Computed values

Ag$_2$CaGeS$_4$ (I-42m), -0.5% [001] uniaxial strain; DFT (r2SCAN); cell volume per atom: 22 Å3/atom
AlBiGa$_2$N$_4$ (C2); MACE-MPA-0 (machine-learned potential); cell volume per atom: 13 Å3/atom
CCaRu (P4/nmm); PET-OMat-S (machine-learned potential); cell volume per atom: 19 Å3/atom
La$_3$Pd$_4$Si$_4$ (Immm); hybrid DFT (HSE06); cell volume per atom: 20 Å3/atom
C$_3$Hf$_6$N (C2); hybrid DFT (HSE06); cell volume per atom: 15 Å3/atom
C18H12Br4 (P-1), at 4 GPa; HSE06+D3(BJ); cell volume per atom: 10 Å3/atom
BaF$_6$Ni (R-3m), under biaxial strain of +3% in the (0001) plane; SevenNet-l3i5 (machine-learned potential); cell volume per atom: 15 Å3/atom
C$_{26}$H$_{10}$N$_4$Se$_4$ (P-1); r2SCAN+rVV10; cell volume per atom: 12 Å3/atom
C$_3$GeSi$_2$ (Cm), under biaxial strain of +0.8% in the (100) plane; PET-MAD-S 1.6 (machine-learned potential); cell volume per atom: 11 Å3/atom
B2 MnPd; hybrid DFT (HSE06) (remark: not the ground state); cell volume per atom: 16 Å3/atom; vs observed: volume = 15.63 Å³/atom (diffraction)
AgSbSe (Pnma), +1.6% uniaxial strain along [001]; DFT (PBEsol); cell volume per atom: 29 Å3/atom
C$_4$GeNb$_2$Ti (P3m1); DFT (r2SCAN); cell volume per atom: 13 Å3/atom
Al$_2$B$_2$GaSb$_5$ (R3m); DFT (r2SCAN); cell volume per atom: 25 Å3/atom
O$_6$Pb$_2$WZn (Fm-3m); DFT (r2SCAN); cell volume per atom: 13 Å3/atom
CoGe$_8$Pd$_2$Ru (C2); DFT (r2SCAN); cell volume per atom: 16 Å3/atom
C$_5$H$_4$N$_2$O$_2$ (P2$_1$/m); PET-OMAD-S+D3(BJ) (machine-learned potential); cell volume per atom: 9 Å3/atom; vs observed: volume = 10.17 Å³/atom (293 K, diffraction)
AsIn$_4$PSb$_2$ (Ama2); DFT (r2SCAN); cell volume per atom: 31 Å3/atom
GaSiTa$_2$ (P6$_3$/mmc); PET-OMat-S (machine-learned potential); cell volume per atom: 18 Å3/atom
CuAu-ordered CuInS$_2$, +1% [110] uniaxial strain; DFT (PBEsol); cell volume per atom: 21 Å3/atom; vs observed: unstrained CuInS2 (I-42d): volume = 21.22 Å³/atom (diffraction)
Ti2CN (C2/m), +1.5% uniaxial strain along [100]; DFT (PBEsol); cell volume per atom: 10 Å3/atom
Br$_3$ClV (Pmn2$_1$), 2 GPa; rev-vdW-DF2; cell volume per atom: 28 Å3/atom
Rb3SbF6 (R3); SevenNet-l3i5 (machine-learned potential); cell volume per atom: 22 Å3/atom
Ge$_3$La$_3$Ru$_2$ (C2/m); r2SCAN+D3(BJ); cell volume per atom: 23 Å3/atom
C$_{10}$H$_8$N$_2$S$_2$ (P2$_1$/c), 3 GPa; rVV10; cell volume per atom: 9 Å3/atom; vs observed: C10H8N2S2 (P21/c) at ambient pressure: volume = 10.94 Å³/atom (153 K, diffraction)
Nb$_2$VW (P4/mmm); MACE-MPA-0 (machine-learned potential); cell volume per atom: 17 Å3/atom
BeCd$_4$Se$_5$ (I-4); DFT (r2SCAN); cell volume per atom: 26 Å3/atom
CsTmS2 (R-3m), +1% biaxial strain in the (0001) plane; DFT (PBEsol); cell volume per atom: 28 Å3/atom
CrCu$_3$ (Pm-3m); PET-OMat-S (machine-learned potential) (remark: not the ground state); cell volume per atom: 13 Å3/atom
InIrRh$_6$ (P4/mmm), +1.5% [001] uniaxial strain; r2SCAN+SOC; cell volume per atom: 15 Å3/atom
AlCr$_2$O$_6$Sb (R3); HSEsol; cell volume per atom: 10 Å3/atom
CuSbTe$_3$ (Cmc2$_1$); DFT (LDA); cell volume per atom: 30 Å3/atom
AlCo$_5$ (P-62m), under biaxial strain of -2% in the (0001) plane; DFT (LDA); cell volume per atom: 10 Å3/atom